[HISS+SOC] CsK3AuCl3 in Pm-3m, +3% (111) biaxial strain: theoretical min. direct gap = 4.503 eV
[B3LYP] CuCd2GaTe4 in I-42m: theoretical min. direct gap = 1.333 eV
[r2SCAN] Cs4InF5 in I4: theoretical min. direct gap = 4.268 eV
[HSE06] ScAlO3 in Pm-3m: theoretical min. direct gap = 3.832 eV
[PBEsol] KNa4CuO2Se in P4/mmm, +1.5% [001] uniaxial strain: theoretical min. direct gap = 1.530 eV
[DSH+SOC] NaSnIrH6 in P3m1: theoretical min. direct gap = 3.099 eV
[HSE06] RbAg2RhF6 in R-3: theoretical min. direct gap = 3.813 eV
[HSE06+D3(BJ)] As2SSe2 in R-3m: theoretical min. direct gap = 0.744 eV
[r²SCAN+D4] CsAuZnSe2 in Cmme: theoretical min. direct gap = 2.316 eV
[HSE12s+SOC] ordered Ge0.375Si0.625 in R3m: theoretical min. direct gap = 1.417 eV
[HSE06] CsScS2 in R-3m: theoretical min. direct gap = 3.493 eV
[r2SCAN] Hg3PbS3Te in Pmn21: theoretical min. direct gap = 0.927 eV
[PBEsol] Li4NI in R-3m, keeping the Li4NBr lattice: theoretical min. direct gap = 2.032 eV
[HSE06] ordered PbSe0.5Te0.5 in R-3m: theoretical min. direct gap = 0.967 eV; vs measured: PbSe0.5Te0.5 (alloy, Fm-3m): band gap = 0.3 eV (300 K, optical gap)
[HSE12s+SOC] ZrSi3Ge4 in R3m: theoretical min. direct gap = 0.928 eV
[HSE06] LiAgGa2Te4 in I-4: theoretical min. direct gap = 1.913 eV